Calculated properties

[r2SCAN+rVV10] RbBa2BiTe (Pnma): E_form = -1.3 eV/atom
[r2SCAN] ZrTi2Nb2N5 (R-3m): D_calc = 7.03 g/cc, formation energy ΔE_cp relative to the most competing phases = 59 meV atom⁻¹, cohesive energy of the solid = 6.83 eV/atom, DOS at E_F = 0.38 per eV per atom
[r2SCAN+U] rhombohedral BiFeO3 (R3c): max. AM spin splitting = 0.32 eV, average AM spin splitting = 0.054 eV, energy gain of the most stable altermagnetic configuration over the lowest non-altermagnetic one = 58.6 meV per magnetic atom
[r2SCANh] MgB12H9 (C2): E_form = -0.3 eV/atom
[PBEsol] Cu2AuSn (Pmmn), (001) face: work function Φ = 4.5 eV
[r2SCAN] KBaFe3CoAs4 (Ccc2): E_form = -0.5 eV/atom
[r2SCAN] CaNiN2 (P4/mmm): atomic volume = 14 Å³ per atom
[r2SCAN+U] Cu3O4 (P21): calculated band gap = 0.3 eV
[r2SCAN] ZnGeSiO5 (Pcca): atomic volume = 11 Å³ per atom
[PBEsol] Ca3Sn (Pm-3m): D_calc = 3.28 g/cc, formation energy ΔE_cp relative to the most competing phases = 34 meV atom⁻¹, DOS at E_F = 0.27 per eV per atom
[r2SCAN+rVV10] Zn4As2Se (P2/m): E_form = -0.3 eV/atom
[HSE06] LiAg2F6 (C2/c): calculated minimum direct energy gap = 2.00 eV
[r2SCAN+rVV10] bismuth selenide (P21/m): total magnetic moment per atom = 0.0 μB per atom
[r2SCAN+rVV10] bismuth (I-43d): atomic volume = 34 Å³ per atom; vs observed: Bi (R-3m): volume 35.39 Å³/atom (diffraction)
[r2SCAN] GaNbO3 (P21/c): D_calc = 5.31 g/cc, formation energy ΔE_cp relative to the most competing phases = 46 meV atom⁻¹, cohesive energy of the solid = 5.90 eV/atom
[r2SCAN] Na2Be2Ni7ScAl12O36 (Pm): compression modulus = 198 GPa
[r2SCAN] HfNbMn2 (Fm-3m), no spin: E_form = 0.0 eV/atom
[HSE06+D3] MnWO4(SeO3) (P21/c): E_form = -1.5 eV/atom
[r2SCAN] MnSiO4 (I41md), (100) face: surface energy = 1.3 J/m²
[r2SCAN+rVV10] Fe3Sb2 (P-3m1): atomic volume = 19 Å³ per atom
[r2SCAN] Cs2LiCu2Fe2TaSe8 (P2): D_calc = 4.45 g/cc, formation energy ΔE_cp relative to the most competing phases = 51 meV atom⁻¹, cohesive energy of the solid = 3.87 eV/atom
[r2SCAN+U] CuNi2CrO6 (P-1): atomic volume = 10 Å³ per atom
[HSE06] MoB2O6 (P1): calculated minimum direct energy gap = 4.54 eV
[r2SCAN+U] braunite Mn7SiO12: spin-spiral energy gain over the lowest collinear state = 0.0 meV per magnetic atom, proportion of the spin-twist energy penalty cancelled by competing interactions = 0.00 %, spin-spiral turn angle between the closest neighbors that turn, measured from collinear alignment = 0.00 degrees, magnitude of the spin-spiral wave vector q = 0 ° per nm